## LaZnGa₂Al₄ (P4/mmm, no. 123)
PBEsol results
remark: without LO-TO splitting
highest optical phonon frequency at Γ: 339 cm^-1

## HfMoGe (Pnma, no. 62), -0.5% biaxial strain in the (010) plane
PBEsol results
remark: without LO-TO splitting
highest optical phonon frequency at Γ: 314 cm^-1

## BeCd₂S₂Se (I-4m2, no. 119)
PET-OMAD-S (machine-learned potential) results
remark: without LO-TO splitting
highest optical phonon frequency at Γ: 504 cm^-1

## Sc₂B₂O₄SeS (Cm, no. 8), on the lattice of Y2B2O4SeS
PBEsol results
remark: without LO-TO splitting
highest optical phonon frequency at Γ: 1446 cm^-1

## PtNi₄ (I4/m, no. 87), -4.5% uniaxial strain along [110], other dimensions held
MEAM (force field) results
remark: without LO-TO splitting
highest optical phonon frequency at Γ: 297 cm^-1

## HfZr₂ (P6/mmm, no. 191), -1.5% biaxial strain in the (0001) plane, other dimensions held
SevenNet-l3i5 (machine-learned potential) results
remark: without LO-TO splitting
highest optical phonon frequency at Γ: 161 cm^-1

## ordered Mg₀.₂₅Hg₀.₂₅Zn₀.₅Te (R3m, no. 160)
PET-OMat-S (machine-learned potential) results
remark: without LO-TO splitting
highest optical phonon frequency at Γ: 258 cm^-1

## GaAl₄N₂As₃ (I-4m2, no. 119)
PBEsol results
remark: without LO-TO splitting
highest optical phonon frequency at Γ: 531 cm^-1

## LaPtAl4Ge2 (R-3m), on the lattice of LaNiAl4Ge2
SevenNet-l3i5 (machine-learned potential) results
remark: without LO-TO splitting
highest optical phonon frequency at Γ: 284 cm^-1

## Y4FeRuNi2 (I4/mmm), -2.25% biaxial strain in the (110) plane
HSE06 results
remark: without LO-TO splitting
highest optical phonon frequency at Γ: 234 cm^-1

## Ca₃MoO₆ (C2/m, no. 12)
PBEsol results
remark: without LO-TO splitting
highest optical phonon frequency at Γ: 778 cm^-1

## Hf₂NiAg (Fm-3m, no. 225)
PBEsol results
remark: without LO-TO splitting
highest optical phonon frequency at Γ: 146 cm^-1

## MgHg3S4 (C2/m)
SevenNet-l3i5 (machine-learned potential) results
remark: without LO-TO splitting
highest optical phonon frequency at Γ: 327 cm^-1

## Nb₅Si (Cmmm, no. 65), on the lattice of Nb5Ga
PBEsol results
remark: without LO-TO splitting
highest optical phonon frequency at Γ: 279 cm^-1

## Sc₄SiSe₃ (I4/mmm, no. 139), +2% uniaxial strain along [100]
r2SCAN results
remark: without LO-TO splitting
highest optical phonon frequency at Γ: 369 cm^-1

## Co3Ag2Cu3 (P3m1)
r2SCAN results
remark: without LO-TO splitting
highest optical phonon frequency at Γ: 290 cm^-1

## TaW₅ (Cmmm, no. 65), -2.4% uniaxial strain along [001]
HSE06 results
remark: without LO-TO splitting
highest optical phonon frequency at Γ: 235 cm^-1

## HfTi2GeO8 (Imm2)
PBEsol results
remark: without LO-TO splitting
highest optical phonon frequency at Γ: 805 cm^-1

## antifluorite dicalcium silicide
vdW-DF3-opt1 results
remark: without LO-TO splitting
highest optical phonon frequency at Γ: 226 cm^-1

## hexagonal barium dibromide, +3% uniaxial strain along [1-100]
PBEsol results
remark: without LO-TO splitting
highest optical phonon frequency at Γ: 137 cm^-1

## ordered NiTe₀.₂₅S₀.₇₅ (Pm, no. 6), -0.75% uniaxial strain along [100]
r²SCAN+rVV10 results
remark: without LO-TO splitting
highest optical phonon frequency at Γ: 366 cm^-1

## AgCuAsO₄ (I-4, no. 82), +3% shear strain between [100] and [001]
PBEsol results
remark: without LO-TO splitting
highest optical phonon frequency at Γ: 742 cm^-1

## MgAlGaSnAs₄ (I-4, no. 82), at 2 GPa
PBEsol results
remark: without LO-TO splitting
highest optical phonon frequency at Γ: 342 cm^-1

## AgTaCl₆ (R-3, no. 148), +1.5% biaxial strain in the (0001) plane
HSE06 results
remark: without LO-TO splitting
highest optical phonon frequency at Γ: 380 cm^-1

## TaNb₃C₃ (R3m, no. 160)
PBEsol results
remark: without LO-TO splitting
highest optical phonon frequency at Γ: 688 cm^-1

## ZrIr₂Ga (I4/mmm, no. 139), on the lattice of TiIr2Ga
PBEsol results
remark: without LO-TO splitting
highest optical phonon frequency at Γ: 274 cm^-1

## YSc₂GaN₄ (Pmm2, no. 25)
HSE06 results
remark: without LO-TO splitting
highest optical phonon frequency at Γ: 648 cm^-1

## AgHf2Ti (P4/mmm)
MACE-MPA-0 (machine-learned potential) results
remark: without LO-TO splitting
highest optical phonon frequency at Γ: 201 cm^-1

## Sr₂Pd₂Ag (Immm, no. 71), +1.5% shear strain between [010] and [100]
PBEsol results
remark: without LO-TO splitting
highest optical phonon frequency at Γ: 170 cm^-1

## ordered Cs₀.₅Li₀.₅AgTe (P-3m1, no. 164)
SevenNet-0+D3(BJ) (machine-learned potential) results
remark: without LO-TO splitting
highest optical phonon frequency at Γ: 194 cm^-1

## Cu₃SbS₄ (P-43m, no. 215)
HSE06 results
remark: without LO-TO splitting
highest optical phonon frequency at Γ: 335 cm^-1
expt.: Cu3SbS4 (I-42m): highest zone-centre phonon 340 cm⁻¹ (nanostructure, micro-Raman)

## cadmium metaborate (CdB₂O₄) (Cccm, no. 66), -0.8% uniaxial strain along [100]
r2SCAN results
remark: without LO-TO splitting
highest optical phonon frequency at Γ: 1253 cm^-1